Crystal  Symmetry  Case  observed  Theory  Calculated band-gap energy [eV]
ordered CaS0.25Se0.5Te0.25  P-4m2  -  -  hybrid DFT (HSE06)  3.6
Ga6N2SbAs3  P1  -  -  hybrid DFT (HSE06)  0.0
ordered Hf0.25Zr0.5Ti0.25O2  P-42m  +1% biaxial strain in the (100) plane, other dimensions held  -  evGW@r²SCAN  6.1
ordered Na0.5Li0.5O  P-6m2  -  -  CAM-B3LYP  7.2
MnCo4Ga3  R-3m  -3.6% biaxial strain in the (0001) plane  -  HISS  0.0
cubic BaZrO3  Pm-3m  -  band gap 5.02 eV (powder, diffuse reflectance)  DFT-PBEsol  3.2
PbCd3SeS3  Cm  -  -  DSH  2.6
AuInTe2  I-42d  -  -  vdW-DF2  0.0
Fe7Pd  Im-3m  -  -  HSEsol  0.0
Hf2Nb2VN5  P3m1  -  -  HISS  0.0
Ta2CTe2  R-3m  -  -  LDA+SOC  0.0
rhombohedral LaFeO3  -  +2.4% biaxial strain in the (0001) plane  -  r²SCAN+rVV10  0.0
NaBeAs  P63/mmc  -  -  hybrid DFT (HSE06)  2.0
ZrSi3CGe3  Pmm2  -  -  HSEsol  0.0
MgZn5Te6  P3m1  -1.6% biaxial strain in the (10-10) plane  -  hybrid DFT (HSE06)  2.3
Ru3AuAl4  Pmmm  -  -  hybrid DFT (HSE06)  0.0